Simulation summary

## 2×1-reconstructed Si0.5Ge0.5(100) surface, one H per dimer atom, etch step H2O2(g) → H2O (near the surface, with no covalent bond to it) + O (on the site's own Ge and its neighbour Si), with the surface's Ge-Si (the named bond) parted (the first reaction of H2O2 near the Ge-Si dimer bond of (*Si)2(*SiH)GeH), initial bond lengths at one Si site: Si–H 1.49 Å, Si–Ge 2.38, 2.39, 2.44 Å, cell area 1.22 nm²
HSE06-D3(BJ)//r2SCAN+rVV10 results
remark: not checked against measurements; one random arrangement of the alloy
adsorption energy before reaction (negative if bound): -0.22 eV
reaction energy (from the separated reactants to the product): -4.58 eV

## Si segregated at the Σ5 (310)[001] symmetric tilt grain boundary in bcc W, solute replacing W at 2.1 Å from the GB plane, coverage of 1 atom per 0.79 nm²
r²SCAN results
remark: this method missed its lab check
segregation energy from a substitutional site in bulk W (negative if bound): -0.32 eV

## amorphous InGaZnO4 generated with a cooling rate of 270 K/ps, H that isn't a hydroxyl's at interstitial H (charge 0; with a neutral H atom or a hole on O)
r²SCAN results
remark: a learned potential made the glass; such forms are almost never the stable ones; some sites aren't minima in HSE06; most sites ionize in HSE06
isotropic ¹H hyperfine coupling (mean over 8 sites): 775 MHz
isotropic ¹H hyperfine coupling (lowest of 8 sites): 527 MHz
isotropic ¹H hyperfine coupling (highest of 8 sites): 1005 MHz
scatter (1σ) of the isotropic ¹H hyperfine coupling (over 8 sites): 176 MHz

## ZrNbP (Pnma, #62), lattice parameters b < a < c
r²SCAN results
lattice constant a: 6.896 Å
lattice constant b: 3.575 Å
lattice constant c: 8.321 Å
experiment: a = 6.886, b = 3.571, c = 8.337 Å (diffraction, on the paper's own axes)

## gas-phase reaction WO2Br2 → WO2Br + Br
ωB97M(2)//PBE0-D3(BJ) results
remark: not checked against measurements
reaction enthalpy at 298 K: 387.6 kJ/mol

## surface-bound SiF2 on silicon-terminated tetragonal MoSi2(112)
detailed balance with unit sticking on r2SCAN+rVV10//rev-vdW-DF2 results
remark: the same calculation in rev-vdW-DF2 missed its lab check on binding energies
log10 of the desorption rate constant in s⁻¹ (200 °C): -5.8
log10 of the desorption rate constant in s⁻¹ (300 °C): -1.8
log10 of the desorption rate constant in s⁻¹ (400 °C): 0.9

## hydroxylated (-111) surface of monoclinic ZrO2, bearing 4.5 bridging OH groups per square nanometre, reaction O-H* + ZrCp(NMe2)3 → O-Zr(NMe2)3* + CpH (first ligand exchange), slab model with a 1.33 nm² lateral cell
r2SCAN+rVV10 results
remark: the saddle covers only a later part of the step
H-C distance at the transition state (a bond that the reaction forms): 1.44 Å
Zr-O distance at the transition state (a bond that the reaction forms): 2.00 Å
O-H distance at the transition state (a bond that the reaction breaks): 1.22 Å
Zr-C distance at the transition state (a bond that the reaction breaks, shortest of 5): 3.90 Å
Zr-C distance at the transition state (a bond that the reaction breaks, longest of 5): 5.51 Å
lower bound on the transition state's imaginary frequency: 1100 cm-1

## hydroxyl-terminated monoclinic HfO2(-111) with 2.3 terminal and 2.3 bridged OH per nm² plus 2.3 coadsorbed H2O per nm², band of the bend of OH bonded to two Hf (mixed with the wag of OH2 bonded to Hf; bend of OH bonded to Hf; the lower in wavenumber of 2 such; 5 modes per cell), computational cell 1.3 nm² in area
r2SCAN+rVV10 results
share of the named motion in the band: 47 %

## freestanding Ga2O3 membrane with (001) faces and 6 cation layers, taken from the β polymorph (C2/m), indices based on a 12.2 × 3.0 × 5.8 Å unit cell, 2×1 supercell, coverage of 2 NH3 per 37 Å² on each side
r2SCAN on r2SCAN+rVV10 geometries results
remark: not checked against measurements
surface energy (mean of both faces, relative to the crystal and free NH3 at 0 K): 0.16 J/m²
energy relative to the bulk β (C2/m) phase and free NH3 at 0 K: 31.2 meV per cation
energy change from the bare film (per NH3 taken up, negative if favorable): -1.689 eV

## 4-layer stack of InSe in AbbA BccB AbbA BccB stacking, site order: bottom to top, uppercase = anion
r2SCAN+rVV10 results
remark: not checked against measurements
valence band maximum relative to the vacuum above (at 0.11 of the way from Γ to K): -5.721 eV
share of the valence band maximum on layer 1 from the bottom: 15 %
share of the valence band maximum on layer 2 from the bottom: 34 %
share of the valence band maximum on layer 3 from the bottom: 36 %
share of the valence band maximum on layer 4 from the bottom: 15 %
conduction band minimum relative to the vacuum above (at Γ): -4.548 eV

## P at the [1-100](11-21) STGB in hcp Ru (tilt axis [1-100], boundary plane (11-21)), Γ = 1/0.84 atoms/nm²
RPBE results
remark: only its sign in r2SCAN was checked against measurements
Rice-Wang change in the work of separation per solute atom (negative if embrittling) (solute at its most stable site on either fracture surface): -2.06 eV

## α-Al2O3 (R-3c), Zn on Al's site, charge 0, spin 1/2, about C1 symmetry, nucleus: Al with 6 O at 1.85 to 1.96 Å, 1.89 Å from the atom with the most spin
HSE results
remark: the sign means little, as η is near 1
quadrupole coupling eQVzz/h of ²⁷Al: -2.11 MHz
field-gradient asymmetry η: 0.93